Q: What does HSE give for ordered CaCdSi0.25Ge0.75 (I4mm) (remark: doubtful)?
A: The density of states within about 0.4 eV of the Fermi energy is 0.145 states/eV per atom.

Task: estimate the r²SCAN+rVV10 result for MnAu5 (P-62m) (+6.75% shear strain between [0001] and [1-100]).
Answer: density of states within about 0.2 eV of the Fermi energy 0.333 states/eV per atom, spin polarization near EF -19.78 %, largest local magnetic moment (spin contribution) 4.394 μB, strain energy 6.862 meV/atom and σ_shear 1.883 GPa

In the lab, AuAl (phase not stated) shows a band gap of 0 eV (metallic, no gap).
Q: What does r²SCAN give for AuAl (Pm-3m)?
A: The theoretical bandgap energy is 0.0 eV.

Task: estimate the HSEsol+SOC result for YRhTe (F-43m).
Answer: theoretical bandgap energy 0.7 eV

Q: What does r²SCAN give for Ag3CuCl4 (I-42m) (+3.6% biaxial strain in the (100) plane)?
A: The atomic volume is 25 A^3/atom.

Experimentally, Cu3SbS4 (I-42m) has a formation enthalpy of -200 kJ/mol (298 K, EMF).
Task: estimate the r²SCAN+D4 result for Cu3SbS4 (P-43m).
Answer: heat of formation -0.4 eV per atom

Q: What does PET-MAD-S 1.6 (machine-learned potential) give for beta-MoGe2 (I4/mmm) (-2.4% uniaxial strain along [100])?
A: The lowest optical-branch frequency at the BZ center (negative for an imaginary mode) is 185.6 cm⁻¹.

Q: What does LDA give for PbZn3Se3Te (P3m1)?
A: The directional harmonic mean hole mass ⟨1/mh*⟩⁻¹ is 0.300 mₑ.

Q: What does r²SCAN give for ordered In0.5Ga0.5P0.5Sb0.5 (R3m) (+3.6% uniaxial strain along [0001], other dimensions held)?
A: The lowest optical-branch frequency at the BZ center (negative for an imaginary mode) is 36.97 cm⁻¹.

Q: What does PET-OMat-S+D3(BJ) (machine-learned potential) give for P2S3 (P21/c) (on the lattice of As2S3) (remark: without LO-TO splitting)?
A: The ω_max(Γ) is 479 cm⁻¹.

Q: What does r²SCAN give for ordered Rb0.5K0.5SbS2 (C2) (-0.8% biaxial strain in the (001) plane) (remark: without LO-TO splitting)?
A: The ω_max(Γ) is 338 cm⁻¹.

In experiments on AgInSe2 (I-42d), the volume is 27.27 Å³/atom (diffraction).
Q: What does GGA-PBEsol give for AgInSe2 (R-3m)?
A: The atomic volume is 22 A^3/atom.

Q: What does rVV10 give for Mg2Al2Te4Se (P-3m1) (+0.5% uniaxial strain along [1-100])?
A: The atomic volume is 29 A^3/atom.

Q: What does HSE give for Y6WO12 (R-3) (-1.2% uniaxial strain along [0001])?
A: The theoretical bandgap energy is 4.7 eV.

Task: estimate the SevenNet-l3i5+D3(BJ) (machine-learned potential) result for Ga2NAs (P-4m2) (remark: doubtful: it relaxed to a cell whose proportions differ from the given one's by over 8%).
Answer: atomic volume 16 A^3/atom

Q: What does LDA give for LaAgSb (P63/mmc)?
A: The density of states within about 0.2 eV of the Fermi energy is 0.780 states/eV per atom.

Q: What does GGA-PBEsol give for Ga2Ge2O7 (Fd-3m)?
A: The atomic volume is 10 A^3/atom.

Task: estimate the r²SCAN result for MnRu3Ga2 (P-3m1) (on the lattice of MnNi3Ga2).
Answer: density of states within about 0.2 eV of the Fermi energy 0.494 states/eV per atom, spin polarization near EF 20.56 % and largest local magnetic moment (spin contribution) 2.816 μB

Task: estimate the HSEsol result for CrB-type TaB (+1.6% biaxial strain in the (001) plane, other dimensions held).
Answer: lowest optical-branch frequency at the BZ center (negative for an imaginary mode) 158.8 cm⁻¹

Task: estimate the GGA-PBEsol result for Hf4N4SO (Cmmm).
Answer: polycrystalline shear modulus in the Voigt-Reuss-Hill approximation 36.06 GPa, VRH-averaged elastic modulus E 100.1 GPa, maximum zone-centre phonon frequency ω_max of the modelled cell 789.1 cm⁻¹, Poisson's ratio νH in the Hill approximation 0.388, polycrystalline P-wave velocity 5.159 km/s and vt (polycrystal) 2.209 km/s

Q: What does r²SCAN give for ordered Cd0.5Hg0.5O (R-3m) (remark: without LO-TO splitting)?
A: The ω_max(Γ) is 649 cm⁻¹.

Q: What does GGA-PBEsol give for RbK2InCl4 (P2/m)?
A: The lowest optical-branch frequency at the BZ center (negative for an imaginary mode) is 34.75 cm⁻¹.

Q: What does vdW-DF3-opt2 give for Cd2YPO6 (R-3)?
A: The directional harmonic mean hole mass ⟨1/mh*⟩⁻¹ is 3.285 mₑ.

Task: estimate the MACE-MPA-0 (machine-learned potential) result for Sr2Au2ZnSi5 (Amm2) (+0.5% uniaxial strain along [100]).
Answer: strain energy 0.078 meV/atom and applied uniaxial stress (σ > 0 for tension) 0.259 GPa

Q: What does revTPSS give for InAl2PAs2 (Cm) (remark: doubtful)?
A: The directional harmonic mean hole mass ⟨1/mh*⟩⁻¹ is 0.248 mₑ.

Q: What does PBEsol+D3(BJ) give for BeZnSe2 (I-42d) (remark: doubtful: it includes the strain energy of another functional's geometry)?
A: The heat of formation is -0.7 eV per atom.

Q: What does MACE-MPA-0 (machine-learned potential) give for YMg5 (P6/mmm)?
A: The heat of formation is 0.0 eV per atom.

Task: estimate the LDA result for ordered Cs0.5Rb0.5Li2Sb (Pmm2).
Answer: atomic volume 28 A^3/atom

Experimentally, NaNbS2 (P63/mmc) has a volume of 17.81 Å³/atom (diffraction).
Q: What does GGA-PBEsol give for NaNbS2 (P-6m2)?
A: The atomic volume is 18 A^3/atom.

In experiments on PbSe (Fm-3m), the volume is 28.71 Å³/atom (diffraction).
Task: estimate the LDA result for rock-salt PbSe (Fm-3m).
Answer: atomic volume 28 A^3/atom

Task: estimate the LDA result for HfTi3Zn4 (I4/mmm) (remark: doubtful: it includes the strain energy of another functional's geometry).
Answer: energy of mixing ΔE_mix (reference states: TiZn and HfZn, both in space group P4/mmm) 16.80 meV/atom

Task: estimate the r²SCAN result for BaSiP2O8 (C2/m) (at 3 GPa) (remark: without LO-TO splitting).
Answer: ω_max(Γ) 1225 cm⁻¹